| formula | space group | case | functional | remark | result | lab value |
|---|---|---|---|---|---|---|
| SrMnAs | P4/nmm, no. 129 | - | r2SCAN+D3(BJ) | not the ground state; doubtful: it relaxed to a cell whose proportions differ from the given one's by over 8% | lowest optical phonon at the zone centre (negative if imaginary) 80.07 cm⁻¹ | - |
| TiCu$_{2}$Al | P4/mmm, no. 123 | - | DFT-LDA | - | volume 13.0 Å³/atom | TiCu2Al (Fm-3m): volume 13.66 Å³/atom (diffraction) |
| Li$_{2}$LaGaO$_{4}$ | I$\bar{4}$2m, no. 121 | - | GGA-PBEsol | - | bulk modulus 116 GPa | - |
| CsKMnF$_{2}$Cl$_{4}$ | I$\bar{4}$m2, no. 119 | - | HSE | - | density 2.777 g/cm³; mean distance to the nearest neighbour 2.393 Å; lattice constant a 7.011 Å; lattice constant c 9.897 Å; mean distance from Cs to its 12 nearest neighbours 3.529 Å; mean distance from K to its 12 nearest neighbours 3.529 Å | - |
| SnPtS$_{2}$Te$_{2}$ | P2/m, no. 10 | - | DFT-LDA | doubtful: it relaxed to a cell whose proportions differ from the given one's by over 8% | volume 23.5 Å³/atom | - |
| WRu2Ni | P4/mmm | +1% uniaxial strain along [001] | PBEsol+DMFT | - | largest lasting moment of a d shell in the paramagnet 0.113 μB; largest instantaneous moment of a d shell 1.530 μB; mass enhancement of the quasiparticles 1.217 | - |
| BaCa | P4/mmm | - | MS1 | - | volume 55.6 Å³/atom | - |
| Pb4S6SeTe | R3m | - | r²SCAN | - | density 5.634 g/cm³; mean distance to the nearest neighbour 2.586 Å; lattice constant a 7.642 Å; lattice constant c 21.46 Å; mean distance from the Pb site to its 6 nearest neighbours 2.996 Å | - |
| Sr$_{2}$Ru$_{4}$Si$_{3}$Ge | Amm2, no. 38 | - | r²SCAN | - | lowest optical phonon at the zone centre (negative if imaginary) 116.7 cm⁻¹ | - |
| NbOsAs | F$\bar{4}$3m, no. 216 | - | revTPSS | - | formation energy -0.20 eV/atom | - |
| W$_{2}$MoSi | Ama2, no. 40 | - | SG4 | doubtful | density of states within about 0.2 eV of the Fermi level 0.445 states/eV per atom | - |
| YSn$_{3}$As$_{4}$ | Pm$\bar{3}$m, no. 221 | - | PET-OMAD-S (machine-learned potential) | - | transverse speed of sound in a polycrystal 2.037 km/s; elastic Debye temperature 236.7 K | - |